compound; symmetry; functional; remark; E_form [eV per atom]; experiment
monoclinic BaV2O6; P2_1/c; GGA-PBEsol; -; -2.7; BaV2O6 (C222): formation enthalpy = -2280 kJ/mol (298 K, thermochemical tables)
monoclinic Co2Ag2Cu3; C2/m; optPBE-vdW; doubtful: it includes the strain energy of another functional's geometry; 0.2; -